DFT results

HSE06 hybrid DFT gives BiAl(BO3)2 (space group R-3) a theoretical direct gap E_g^dir of 5.83 eV and a theoretical fundamental gap including spin–orbit effects of 4.50 eV.
HSE06 hybrid DFT gives PbGeSe₂ (space group #26) a theoretical direct gap E_g^dir of 0.94 eV and a theoretical fundamental gap including spin–orbit effects of 0.28 eV.
HSE06 hybrid DFT gives CsAlBr₄ (space group #62) a theoretical direct gap E_g^dir of 5.63 eV and a theoretical fundamental gap including spin–orbit effects of 5.56 eV.
HSE06 hybrid DFT predicts that Ba₃SnP₃ (space group #14) has a theoretical direct gap E_g^dir of 1.39 eV and a theoretical fundamental gap including spin–orbit effects of 1.38 eV.
HSE06 hybrid DFT predicts that CdIn₄As₄Se (space group #160) has a theoretical direct gap E_g^dir of 0.44 eV.
HSE06 hybrid DFT predicts that SiO₂ (space group #122) has a theoretical direct gap E_g^dir of 7.86 eV. Experiment gives SiO2 (P42/mnm) an optical gap of 8.75 eV (single crystal, 290 K, optical absorption threshold).
HSE06 hybrid DFT predicts that MgGa₂SnN₄ (space group #7) has a theoretical direct gap E_g^dir of 2.58 eV and a theoretical fundamental gap including spin–orbit effects of 2.58 eV.
HSE06 hybrid DFT gives Nd3AgSiS7 (space group P63) (remark: 4f levels left out) a theoretical direct gap E_g^dir of 2.78 eV and a theoretical fundamental gap including spin–orbit effects of 2.56 eV.
HSE06 hybrid DFT gives Nb₂Pd₃Se₈ (space group #55) a theoretical direct gap E_g^dir of 1.08 eV and a theoretical fundamental gap including spin–orbit effects of 1.00 eV.
r2SCAN+rVV10 gives Cu₂MgGeSe₄ (space group #121) a theoretical direct gap E_g^dir of 0.49 eV.
HSE06 hybrid DFT predicts that CuAu-type InGaAs₂ has a theoretical direct gap E_g^dir of 0.63 eV. As measured, Ga0.5In0.5As (alloy, F-43m) has a band gap of 0.72 eV (polycrystal, 300 K, direct, n = 5e16 to 2.5e18 cm-3, photoconductivity).
r2SCAN+U gives Zn5O2(AsO4)2 (space group P-1) (no spin) a theoretical direct gap E_g^dir of 2.44 eV.
HSE06 hybrid DFT gives GaAsSe₃ (space group #36) a theoretical direct gap E_g^dir of 1.94 eV and a theoretical fundamental gap including spin–orbit effects of 1.45 eV.
HSE06 hybrid DFT gives BaHfSi₃O₉ (space group #188) a theoretical direct gap E_g^dir of 6.67 eV and a theoretical fundamental gap including spin–orbit effects of 6.48 eV.
r2SCANh gives ThTi₇O₁₆ (space group #1) a theoretical direct gap E_g^dir of 3.99 eV, a theoretical fundamental gap including spin–orbit effects of 3.91 eV, a ρ_calc of 4.95 g cm⁻³ and a signed distance to the hull of all other phases (positive above) of 73 meV/atom.
HSE06 hybrid DFT predicts that Hg₂As₃Br (space group #15) has a theoretical direct gap E_g^dir of 1.80 eV and a theoretical fundamental gap including spin–orbit effects of 1.45 eV.
HSE06 hybrid DFT gives Sr₂Cu₂ThS₅ (space group #12) a theoretical direct gap E_g^dir of 2.03 eV, a theoretical fundamental gap including spin–orbit effects of 1.89 eV, a ρ_calc of 5.10 g cm⁻³ and a signed distance to the hull of all other phases (positive above) of -13 meV/atom.
HSE06 hybrid DFT predicts that KBaAsO4 (space group Pnma) has a theoretical direct gap E_g^dir of 6.14 eV.
HSE06 hybrid DFT predicts that BiCdSe₂Br (space group #62) has a theoretical direct gap E_g^dir of 2.20 eV and a theoretical fundamental gap including spin–orbit effects of 1.68 eV.
HSE06 hybrid DFT gives YGa₃N₄ (space group #8) a theoretical direct gap E_g^dir of 2.87 eV and a theoretical fundamental gap including spin–orbit effects of 2.55 eV.
HSE06 hybrid DFT gives Li₂In₂SiS₆ (space group #9) a theoretical direct gap E_g^dir of 3.26 eV. Experiment gives it a band gap of 3.61 eV.
HSE06 hybrid DFT predicts that Sr₁₆BiSc₁₅O₄₀ (space group #8) has a theoretical direct gap E_g^dir of 4.19 eV and a theoretical fundamental gap including spin–orbit effects of 3.92 eV.
HSE06 hybrid DFT predicts that In₂SbP (space group #122) has a theoretical direct gap E_g^dir of 0.76 eV and a theoretical fundamental gap including spin–orbit effects of 0.64 eV.
HSE06+D3 predicts that SrBi₂Se₄ (space group #166) has a theoretical direct gap E_g^dir of 1.07 eV, a theoretical fundamental gap including spin–orbit effects of 0.32 eV, a ρ_calc of 6.98 g cm⁻³ and a signed distance to the hull of all other phases (positive above) of 43 meV/atom.